Computed values

K2Pu2TiS6 (C2/m, no. 12)
functional: r²SCAN+rVV10
magnetic moment at the Pu site: 4.64 μB
magnetic moment at the Ti site: 0.22 μB

Ca3Cu2Ga7 (R-3m, no. 166)
functional: DFT (r2SCAN)
R(450 nm): 59 %
R(550 nm): 60 %
R(633 nm): 66 %
R(650 nm): 66 %

Ta10Ge6B (P-31m, no. 162)
functional: DFT (r2SCAN)
B NQCC (absolute value): 0.235 MHz
frequency of the uppermost B NQR line: 0.118 MHz

Ti2InN (R-3m)
functional: DFT (r2SCAN)
atomic volume: 14 Å^3/atom

Ca2P2Se6 (P21/c)
functional: r²SCAN + SOC
valence-band spin splitting: 0.00 meV
linear-in-k valence-band spin-splitting parameter: 0.00 eV Å
conduction-electron spin splitting: 0.00 meV
spin-splitting coefficient α for conduction electrons: 0.00 eV Å

Tl2MnTi2S6 (C2/m, no. 12)
functional: DFT (r2SCAN)
modulus of the Mn atomic spin moment with SO coupling: 4.21 μB
net spin magnetisation including spin-orbit coupling: 4.99 μB per formula unit

RbTaN2 (I-42d, no. 122)
functional: hybrid DFT (HSE06)
calculated band gap: 3.5 eV
measured: RbTaN2 (Pbca): band gap 2.5 eV (powder, diffuse reflectance)

Mn3N (P6322)
functional: DFT (r2SCAN)
d ln μ/d ln V of the magnetic moment μ: 0.91
inverse volume compressibility: 91.6 GPa